Compound & Space group & System & Method & Remark & Result & measured \\
\hline
Sr$_{15}$LaBiCr$_{15}$O$_{64}$ & P$\bar{4}$, tetragonal & - & r²SCAN & - & mean atomic volume 14.0 Å³ per atom & - \\
Na$_{2}$GeSe$_{3}$ & P2$_{1}$/c, monoclinic & - & HSE & - & computed VBM–CBM gap 2.68 eV & band gap 2.6 eV (absorption edge in optical transmission) \\
ZnB12C2 & Imma & - & HSE & - & computed direct band gap 1.80 eV & - \\
ordered PtSe$_{1.5}$S$_{0.5}$ & P$\bar{3}$m1, trigonal & - & r²SCAN+rVV10 & - & G-modulus 31 GPa; modulus of elasticity in tension 76 GPa & - \\
Cs2Rb3Ti8O18 & Pm & - & r²SCAN & the magnetic order is undecided & largest atomic magnetic moment 0.19 μB; saturation magnetisation μ_0M_s 0.03 T; unsigned degree of spin polarisation at E$_{F}$ 87 %; energy by which FM order is favored over the best competing order -1 meV per magnetic atom & - \\
LaRuGe & I4/mmm, tetragonal & - & r²SCAN & - & G-modulus 39 GPa; modulus of elasticity in tension 99 GPa & - \\
Li2YAlO4 & I-42m & ion: O, by: vacancy, directions: 3 & HSE06 (on a learned potential's structures, which DFT didn't relax again where its forces were small, with any size correction from that potential's own relaxations, and in HSE06's lattice) & here with no correction for the supercell's size & O vacancy migration barrier for 3D diffusion (HSE06) 0.87 eV & - \\
AuVO3 & Cmcm & - & HSE & - & computed direct band gap 1.90 eV; computed SOC-corrected band gap 1.71 eV & - \\
Na$_{2}$Ti$_{4}$O$_{9}$ (sodium tetratitanate) & P$\bar{1}$, triclinic & - & r²SCAN+rVV10 & - & D$_{calc}$ 3.63 g cm⁻³; E$_{compound}$ − E$_{competing}$ phases 11 meV/atom; E$_{coh}$ 6.30 eV/atom & - \\
ScInTiO$_{5}$ & Pnma, orthorhombic & - & HSE & - & computed VBM–CBM gap 4.55 eV & - \\
Ni$_{2}$AlSi & P6$_{3}$/mmc, hexagonal & (10$\bar{1}$1)-oriented surface, ISPIN = 1 & r²SCAN & - & WF 4.42 eV & - \\
Fe$_{9}$Si$_{12}$B$_{3}$O$_{40}$NH$_{8}$ & P1, triclinic & - & r²SCAN+U+rVV10 & - & D$_{calc}$ 2.51 g cm⁻³; E$_{compound}$ − E$_{competing}$ phases 43 meV/atom & - \\
Mn$_{9}$Al & P4/m, tetragonal & - & r²SCAN & - & mean atomic volume 14.2 Å³ per atom & - \\
Hg2CdSeS2 & Imm2 & (010) surface & r²SCAN & - & E$_{vac}$ − E$_{VBM}$ 5.92 eV & - \\
Ca2PbTiSi2O10 & P-1 & - & r²SCAN & - & heat of formation -2.85 eV/atom & - \\
CoMnAl$_{2}$O$_{6}$ & R3, rhombohedral & - & r²SCAN+U & - & G-modulus 126 GPa; modulus of elasticity in tension 321 GPa & - \\
PrPaO4 & R-3m & ion: H, by: interstitial, directions: 3 & r²SCAN (on a learned potential's structures, which DFT didn't relax again where its forces were small, with any size correction from that potential's own relaxations) & - & activation barrier for interstitial hydrogen migration in three dimensions 0.2 eV & - \\
Hf$_{10}$Ge$_{4}$Si$_{8}$SbTe & Pmmn, orthorhombic & - & r²SCAN & - & heat of formation -0.72 eV/atom & - \\
LiZr$_{2}$N$_{3}$ & P$\bar{3}$m1, trigonal & (0001)-oriented surface & r²SCAN & - & surface energy 0.79 J m-2 & - \\
BaCa(O2)2 & C2/m & - & HSE & - & mean atomic volume 14.4 Å³ per atom & - \\
Co$_{4}$Ge & R$\bar{3}$m, rhombohedral & - & r²SCAN & - & D$_{calc}$ 9.03 g cm⁻³; E$_{compound}$ − E$_{competing}$ phases 46 meV/atom; E$_{coh}$ 4.55 eV/atom; D(E$_{F}$) 0.78 per eV per atom & - \\
Ca2TiO4 & P21/c & - & r²SCAN & - & bulk modulus B$_{0}$ 96 GPa & - \\
GaTe$_{3}$ & P$\bar{3}$m1, trigonal & - & r²SCAN+D4 & - & net magnetic moment μ 0.00 μB/atom & - \\
SrGa$_{2}$(SeO$_{3}$)$_{4}$ & P$\bar{1}$, triclinic & - & HSE & - & computed direct band gap 5.72 eV & - \\